{"compound": "Pt6AuSb", "space_group": "Fm-3m", "method": "DFT-r2SCAN", "unit cell dimension a [angstrom]": 8.028, "ρ_calc [g/cm3]": 19.12, "average nearest-neighbor distance [angstrom]": 2.838}
{"compound": "ordered Ga0.25Al0.75N", "space_group": "Amm2", "system": "-1% (001) biaxial strain", "method": "DFT-r2SCAN", "unit cell dimension a [angstrom]": 3.082, "lattice constant b [angstrom]": 6.165, "c-axis length [angstrom]": 8.890, "ρ_calc [g/cm3]": 4.064, "average nearest-neighbor distance [angstrom]": 1.888, "shortest bond length from Ga to its first coordination sphere [angstrom]": 1.931}
{"compound": "Ca2AuCu", "space_group": "Fm-3m", "method": "DFT-r2SCAN", "unit cell dimension a [angstrom]": 7.141, "ρ_calc [g/cm3]": 6.214, "average nearest-neighbor distance [angstrom]": 3.092}
{"compound": "CsRb2At3", "space_group": "P-3m1", "system": "+0.5% biaxial strain in the (0001) plane", "method": "DFT-r2SCAN", "unit cell dimension a [angstrom]": 5.468, "c-axis length [angstrom]": 13.29, "ρ_calc [g/cm3]": 4.506, "average nearest-neighbor distance [angstrom]": 3.833, "shortest bond length from Cs to its first coordination sphere [angstrom]": 3.955, "longest center-to-vertex distance in the Cs coordination polyhedron [angstrom]": 3.955}
{"compound": "AgPbSeF", "space_group": "P4/nmm", "system": "-1% biaxial strain in the (001) plane", "method": "DFT-r2SCAN", "unit cell dimension a [angstrom]": 4.086, "c-axis length [angstrom]": 9.652, "ρ_calc [g/cm3]": 8.512, "average nearest-neighbor distance [angstrom]": 2.662, "shortest bond length from F to its first coordination sphere [angstrom]": 2.540, "longest center-to-vertex distance in the F coordination polyhedron [angstrom]": 2.540}
{"compound": "Hf3Zn2In", "space_group": "P4/mmm", "method": "DFT-r2SCAN", "unit cell dimension a [angstrom]": 3.039, "c-axis length [angstrom]": 12.29, "ρ_calc [g/cm3]": 11.43, "average nearest-neighbor distance [angstrom]": 2.891, "shortest bond length from In to its first coordination sphere [angstrom]": 3.039, "longest center-to-vertex distance in the In coordination polyhedron [angstrom]": 3.173}
{"compound": "Hf3Zr2S6Se4", "space_group": "P3m1", "system": "at 0.5 GPa", "method": "r²SCAN+D3(BJ)", "unit cell dimension a [angstrom]": 3.687, "c-axis length [angstrom]": 29.64, "ρ_calc [g/cm3]": 5.835, "average nearest-neighbor distance [angstrom]": 2.588, "shortest bond length from Zr to its first coordination sphere [angstrom]": 2.551, "longest center-to-vertex distance in the Zr coordination polyhedron [angstrom]": 2.681}
{"compound": "tungsten trioxide (WO3)", "space_group": "P-42_1m", "system": "+0.75% (001) biaxial strain", "measured": "unstrained WO3 (P21/c): density = 7.16 g/cm³", "method": "DFT-PBEsol", "unit cell dimension a [angstrom]": 7.632, "c-axis length [angstrom]": 3.834, "ρ_calc [g/cm3]": 6.896, "average nearest-neighbor distance [angstrom]": 1.798, "shortest bond length from W to its first coordination sphere [angstrom]": 1.792, "longest center-to-vertex distance in the W coordination polyhedron [angstrom]": 2.059}
{"compound": "MgCu2GeTe4", "space_group": "I-42m", "method": "DFT-r2SCAN", "unit cell dimension a [angstrom]": 6.167, "c-axis length [angstrom]": 11.96, "ρ_calc [g/cm3]": 5.359, "average nearest-neighbor distance [angstrom]": 2.611, "shortest bond length from Ge to its first coordination sphere [angstrom]": 2.637, "longest center-to-vertex distance in the Ge coordination polyhedron [angstrom]": 2.637}
{"compound": "BSi2P", "space_group": "I-42d", "method": "DFT-r2SCAN", "unit cell dimension a [angstrom]": 4.962, "c-axis length [angstrom]": 9.856, "ρ_calc [g/cm3]": 2.681, "average nearest-neighbor distance [angstrom]": 2.083, "shortest bond length from Si to its first coordination sphere [angstrom]": 2.014, "longest center-to-vertex distance in the Si coordination polyhedron [angstrom]": 2.014}
{"compound": "ordered TiS0.5Se1.5", "space_group": "P-3m1", "method": "r²SCAN+rVV10", "unit cell dimension a [angstrom]": 7.001, "c-axis length [angstrom]": 6.046, "ρ_calc [g/cm3]": 4.719, "average nearest-neighbor distance [angstrom]": 2.496}
{"compound": "VFe4AlSi2", "space_group": "R-3m", "system": "-0.75% (10-10) biaxial strain", "method": "DFT-HSE06", "unit cell dimension a [angstrom]": 3.904, "c-axis length [angstrom]": 19.00, "ρ_calc [g/cm3]": 7.144, "average nearest-neighbor distance [angstrom]": 2.358, "shortest bond length from V to its first coordination sphere [angstrom]": 2.347, "longest center-to-vertex distance in the V coordination polyhedron [angstrom]": 2.383}
{"compound": "chalcopyrite silver aluminum selenide", "measured": "a = 5.968 Å, density = 5.07 g/cm³ (chalcopyrite, X-ray)", "method": "DFT-r2SCAN", "unit cell dimension a [angstrom]": 6.003, "c-axis length [angstrom]": 10.93, "ρ_calc [g/cm3]": 4.938, "average nearest-neighbor distance [angstrom]": 2.464, "shortest bond length from Se to its first coordination sphere [angstrom]": 2.397, "longest center-to-vertex distance in the Se coordination polyhedron [angstrom]": 2.664}
{"compound": "V3Mo5", "space_group": "P4/mmm", "system": "at a pressure of 12 GPa", "method": "DFT-r2SCAN", "unit cell dimension a [angstrom]": 3.037, "c-axis length [angstrom]": 12.14, "ρ_calc [g/cm3]": 9.378, "average nearest-neighbor distance [angstrom]": 2.623, "shortest bond length from Mo to its first coordination sphere [angstrom]": 2.615, "longest center-to-vertex distance in the Mo coordination polyhedron [angstrom]": 2.649}
{"compound": "La3CoSn", "space_group": "Pm-3m", "method": "DFT-PBEsol", "unit cell dimension a [angstrom]": 5.209, "ρ_calc [g/cm3]": 6.983, "average nearest-neighbor distance [angstrom]": 2.820}
{"compound": "YHfZn2", "space_group": "P4/mmm", "method": "DFT-r2SCAN", "unit cell dimension a [angstrom]": 3.393, "c-axis length [angstrom]": 6.908, "ρ_calc [g/cm3]": 8.312, "average nearest-neighbor distance [angstrom]": 2.903}
{"compound": "La4NiPt3Si4", "space_group": "C2", "system": "at a pressure of 0.5 GPa", "method": "DFT-r2SCAN", "unit cell dimension a [angstrom]": 6.005, "lattice constant b [angstrom]": 14.43, "c-axis length [angstrom]": 6.005, "ρ_calc [g/cm3]": 8.374, "average nearest-neighbor distance [angstrom]": 2.637, "shortest bond length from Pt to its first coordination sphere [angstrom]": 2.448}
{"compound": "cubic strontium fluoride", "measured": "a = 5.8 Å, density = 4.24 g/cm³ (theoretical full density)", "method": "DFT-HSE06", "unit cell dimension a [angstrom]": 5.821, "ρ_calc [g/cm3]": 4.231, "average nearest-neighbor distance [angstrom]": 2.520, "average distance between Sr and its 8 nearest neighbours [angstrom]": 2.520}
{"compound": "Sc6Bi2SbS3", "space_group": "C2/m", "method": "DFT-r2SCAN", "unit cell dimension a [angstrom]": 6.748, "lattice constant b [angstrom]": 11.69, "c-axis length [angstrom]": 6.982, "ρ_calc [g/cm3]": 5.769, "average nearest-neighbor distance [angstrom]": 2.718, "β (conventional cell) [deg]": 108.8}
{"compound": "RbLiHgF6", "space_group": "P312", "method": "DFT-r2SCAN", "unit cell dimension a [angstrom]": 5.392, "c-axis length [angstrom]": 6.174, "ρ_calc [g/cm3]": 4.348, "average nearest-neighbor distance [angstrom]": 2.112}
{"compound": "AlBAs2", "space_group": "R3m", "method": "DFT-PBEsol", "unit cell dimension a [angstrom]": 3.677, "c-axis length [angstrom]": 18.62, "ρ_calc [g/cm3]": 4.287, "average nearest-neighbor distance [angstrom]": 2.179, "shortest bond length from Al to its first coordination sphere [angstrom]": 2.357, "longest center-to-vertex distance in the Al coordination polyhedron [angstrom]": 2.467}
{"compound": "Cu2SiS3", "space_group": "Cmc2_1", "system": "uniaxial strain ∥ [100]: -2%", "measured": "Cu2SiS3 (high-temperature form, Cmc21): a = 3.684, c = 6.004 Å (298 K, on the paper's own axes); unstrained Cu2SiS3 (high-temperature form, Cmc21): density = 3.81 g/cm³", "method": "DFT-r2SCAN", "unit cell dimension a [angstrom]": 10.69, "lattice constant b [angstrom]": 6.404, "c-axis length [angstrom]": 6.062, "ρ_calc [g/cm3]": 4.023, "average nearest-neighbor distance [angstrom]": 2.167, "shortest bond length from Si to its first coordination sphere [angstrom]": 2.092}
{"compound": "SrRhGe3", "space_group": "I4mm", "system": "at 5 GPa", "method": "DFT-r2SCAN", "unit cell dimension a [angstrom]": 4.378, "c-axis length [angstrom]": 9.987, "ρ_calc [g/cm3]": 7.086, "average nearest-neighbor distance [angstrom]": 2.575, "shortest bond length from Ge to its first coordination sphere [angstrom]": 2.392, "longest center-to-vertex distance in the Ge coordination polyhedron [angstrom]": 2.677}
{"compound": "Ca2SnSe2S", "space_group": "Imm2", "system": "+1.5% biaxial strain in the (001) plane", "method": "DFT-r2SCAN", "unit cell dimension a [angstrom]": 4.228, "lattice constant b [angstrom]": 6.000, "c-axis length [angstrom]": 12.46, "ρ_calc [g/cm3]": 4.088, "average nearest-neighbor distance [angstrom]": 2.926, "shortest bond length from Sn to its first coordination sphere [angstrom]": 2.962}